First-principles data

With HSE06, we obtain for triclinic La₅Sc₃Ti₃O₁₈ (P1̄) a computed band gap of 4.5 eV. With r²SCAN+U, we obtain for NbWO5 (C2/m) a volume of 14 Å³/atom. Calculations on monoclinic neodymium tantalate (NdTaO₄) (P2) with HSE06 (remark: 4f levels left out) yield a computed band gap of 6.0 eV. Calculations on monoclinic CrFe₂Pt₄ (C2/m) with r2SCAN yield a shear modulus of 95 GPa and a Young's modulus of 248 GPa. With HSE06, we obtain for hexagonal Ca₃BiBO₃ (P6₃/mmc) a computed least direct gap of 2.56 eV. With r²SCAN+rVV10, we obtain for tetragonal CsRhPdSb₂ (I4̄m2) a density of 6.79 g/cm³, an energy above competing phases of 77 meV/atom, a cohesive energy of 3.79 eV/atom and a states at Fermi level of 0.52 per eV per atom. With r²SCAN+rVV10, we obtain for rhombohedral Cd₃ZnO₄ (R32) a formation energy of -1.2 eV/atom. With r2SCAN, we obtain for the (110) surface of tetragonal Mo₂AlB₂ (P4/mbm) a work function of 4.0 eV. With r2SCAN, we obtain for tetragonal TiNbWPb (P4/nmm) a magnetic moment of 0.0 μB/atom. Calculations on CaTa2O6 (Pnma) with r2SCAN yield a volume of 12 Å³/atom. When it is measured, the volume is 12.41 Å³/atom (diffraction). With r²SCAN+U, we obtain for yavapaiite-type BaMo(PO₄)₂ a magnetic moment of 0.0 μB/atom. With r2SCAN, we obtain for monoclinic Ca₁₂Hf₅GeO₂₄ (P2/m) a density of 5.62 g/cm³, an energy above competing phases of 31 meV/atom and a cohesive energy of 6.45 eV/atom. Calculations on a neutral O vacancy in ScAlGe3O9 (P-1) (O-rich) with r2SCAN yield a formation energy of 4.7 eV. Calculations on As2Te (P-3m1) with r²SCAN+rVV10 yield a bulk modulus of 41 GPa. With r2SCAN, we obtain for rhombohedral Ca₈Pd₇ThF₄₈ (R3̄) a volume of 15 Å³/atom. Calculations on orthorhombic Zn₃Be₆SeS₈ (Imm2) with r²SCAN+rVV10 yield a density of 3.34 g/cm³ and a cohesive energy of 4.19 eV/atom. Calculations on Ba3SiTe5 (P4/ncc) with SCAN yield a volume of 38 Å³/atom. With r2SCAN, we obtain for orthorhombic LuNi (Pnma) a volume of 19 Å³/atom. With r2SCAN, we obtain for the (112̄0) surface of rhombohedral CuZn₃₂Se₃₂ (R3m) (remark: on the first side of (11−20), C next to Zn, H to Se) a barrier to splitting gaseous CH4 in r2SCAN of 1.8 eV, a barrier to splitting adsorbed CH4 in r2SCAN of 1.90 eV, a transition-state energy for splitting CH4 in r2SCAN of 1.80 eV and an energy of CH4's fragments side by side in r2SCAN of 1.11 eV. Calculations on tetragonal Cu₂TaPdTe₄ (P4̄2m) with r2SCAN yield a bulk modulus of 31 GPa. Calculations on monoclinic BaLaMgSbO₆ (Pc) with PBEsol yield a bulk modulus of 130 GPa. With r2SCAN, we obtain for rhombohedral Hf₂₁TlC₁₄Sb₁₃N (R3) a bulk modulus of 44 GPa. With r²SCAN+rVV10, we obtain for hexagonal Tl₂Sc₇N₆ (P6₃/mmc) a density of 6.49 g/cm³, an energy above competing phases of 29 meV/atom, a cohesive energy of 6.03 eV/atom and a states at Fermi level of 0.23 per eV per atom. With r²SCAN+rVV10, we obtain for the (101) surface of orthorhombic cesium nitrate (CsNO₃) (Pmmn) a surface energy of 0.3 J/m2.